Computed values

Crystal  Space group  System  Functional  Remark  Result  observed
hexagonal BeSc$_2$P$_2$Te  P-6m2  at the lattice parameters of BeSc$_2$P$_2$Se  r²SCAN  -  lowest optical phonon at the zone centre (negative if imaginary) 71.21 cm⁻¹  -
rhombohedral Ca$_2$N (calcium nitride)  R-3m  at the lattice parameters of Sr$_2$N  LDA  -  density of states within about 0.2 eV of the Fermi level 0.273 states/eV per atom; mean Fermi velocity 5.205 10⁵ m/s  -
SrMn2As2  P-3m1  +1.6% biaxial strain in the (0001) plane  PBEsol  -  net moment 0.00 μB per atom  -
NaAgO  F-43m  -  SevenNet-0 (machine-learned potential)  without LO-TO splitting  top optical phonon 235 cm⁻¹  -
ScGeBiSe$_4$  -  two-dimensional crystal  r²SCAN  -  calculated band gap 1.28 eV  -
trigonal IrCo$_2$ intermetallic  P3m1  at 3 GPa  PBE  -  calculated band gap 0.00 eV  -
hexagonal TaNb$_5$N$_6$ (tantalum niobium nitride)  P-62m  -  revPBE  -  density of states within about 0.4 eV of the Fermi level 0.205 states/eV per atom  -
trigonal VTaWC$_3$ (vanadium tantalum tungsten carbide)  P3m1  -  SevenNet-l3i5 (machine-learned potential)  -  elastic constant C44 153.1 GPa  -
CuMnO2  P-1  -  PBEsol  -  volume 11.2 Å³ per atom  CuMnO2 (C2/m): volume 11.38 Å³/atom (diffraction)
monoclinic TiSi$_2$O$_6$  C2  at the lattice parameters of SnSi$_2$O$_6$  rev-vdW-DF2  -  calculated smallest direct gap 4.458 eV  -
trigonal HfWSi (hafnium tungsten silicide)  P3m1  -  PBEsol  -  elastic Debye temperature 225.7 K  -
rhombohedral AgSbSSe  R3m  -  r²SCAN  -  volume 28.0 Å³ per atom  -